First-principles data

SnHfS2Se2 (space group Pm), -1% axial strain in the [001] direction by PET-OMAD-S+D3(BJ) (machine-learned potential) => average volume per atom 22.1 Å3/atom
SnSi3O8 (space group C2/m) by DFT-PBE => average volume per atom 9.1 Å3/atom
ordered CdSe0.5Te0.5 (space group P3m1) by AM05 => average volume per atom 32.1 Å3/atom
AlGa3N2AsP (space group Cm), +1.5% isotropic strain within the (010) plane by PET-OMat-S (machine-learned potential) => average volume per atom 16.6 Å3/atom
PtMg3Se2Te2 (space group Pmmm) by MS2 => average volume per atom 22.4 Å3/atom
IGZO (InGaZnO4) (space group R3m), -0.5% axial strain in the [11-20] direction by DFT-PBE => average volume per atom 12.2 Å3/atom
Zn6SeS2Te3 (space group P31m) by PET-OMat-S (machine-learned potential) => average volume per atom 25.4 Å3/atom
calcium metavanadate (CaV2O6) (space group C2/m) by BLYP => average volume per atom 15.7 Å3/atom
Pd (space group Fm-3m) by PW91 => average volume per atom 15.3 Å3/atom [observed: volume 14.71 Å³/atom (diffraction)]
Co6FeMn (space group Fm-3m) by DFT-PBE => average volume per atom 11.1 Å3/atom
VTiSi4 (space group P2/c), +1% axial strain in the [100] direction by DFT (LDA) => average volume per atom 12.9 Å3/atom
NiPtTe2 (space group R3m), +1% isotropic strain within the (0001) plane by DFT (LDA) => average volume per atom 20.5 Å3/atom
Sn3Si4C5Ge2 (space group Cm), -0.8% isotropic strain within the (001) plane by DFT-PBEsol => average volume per atom 14.9 Å3/atom
Ba2LaNbO6 (space group C2/m), -0.8% biaxial strain in the (010) plane by DFT-r2SCAN => average volume per atom 16.0 Å3/atom [observed: unstrained Ba2LaNbO6 (C2/m): volume 16.10 Å³/atom (diffraction)]
ordered Hg0.625Zn0.375S0.875Se0.125 (space group P3m1), -1.5% isotropic strain within the (11-20) plane by DFT-PBE => average volume per atom 24.5 Å3/atom
NiAuRuAl (space group Pmmm), at 9 GPa by PET-OMat-S (machine-learned potential) => average volume per atom 13.3 Å3/atom
ordered Si0.25Sn0.25Ge0.5O2 (space group Cmmm) by SevenNet-0 (machine-learned potential) => average volume per atom 10.0 Å3/atom
zirconium silicate (ZrSiO4) (space group P4/nbm) by SevenNet-0 (machine-learned potential) => average volume per atom 10.0 Å3/atom [observed: ZrSiO4 (I41/amd): volume 10.90 Å³/atom (diffraction)]
hcp magnesium (space group P6_3/mmc) by DFT-PBEsol => average volume per atom 22.5 Å3/atom [observed: volume 23.79 Å³/atom (diffraction)]
ordered SnS1.5Se0.5 (space group Cm), at a pressure of 3 GPa by PBE+D3(BJ) => average volume per atom 21.6 Å3/atom
AlBNAs (space group R3m), -1.5% isotropic strain within the (10-10) plane by PET-OMat-S (machine-learned potential) => average volume per atom 12.4 Å3/atom
Mn2Mg2N (space group P4/mmm) by PET-OMat-S (machine-learned potential) => average volume per atom 14.2 Å3/atom
NiPt3Zr4Ge4 (space group R3m) by DFT-PBEsol => average volume per atom 18.5 Å3/atom
CuTlSe2 (space group I-42d) by DFT-PBEsol => average volume per atom 25.2 Å3/atom [observed: volume 24.81 Å³/atom (diffraction)]
cesium lithium chromate (CsLiCrO4) (space group F-43m), +3% isotropic strain within the (111) plane by r²SCAN+rVV10 => average volume per atom 19.5 Å3/atom
Ti2AlCuO6 (space group R3), -1.5% isotropic strain within the (0001) plane by rigid-ion Morse (force field) => average volume per atom 9.3 Å3/atom
Ge5SiN8 (space group I-4), +1.5% biaxial strain in the (001) plane by DFT-PBE => average volume per atom 11.4 Å3/atom
ordered Sn0.5Ge0.5S0.5Se1.5 (space group P3m1), +1% axial strain in the [1-100] direction by r²SCAN+D3(BJ) => average volume per atom 23.9 Å3/atom
AuSbAsBr (space group P3m1), at a pressure of 2 GPa by PET-MAD-S 1.6 (machine-learned potential) => average volume per atom 23.6 Å3/atom
HfSiC2 (space group Pmm2) by DFT (LDA) => average volume per atom 12.0 Å3/atom
WMo (space group Cmmm), +1.5% biaxial strain in the (010) plane by PW91 => average volume per atom 16.2 Å3/atom
Y3LaO6 (space group R3), -1.5% isotropic strain within the (0001) plane by CHGNet 0.3.0 (machine-learned potential) => average volume per atom 15.5 Å3/atom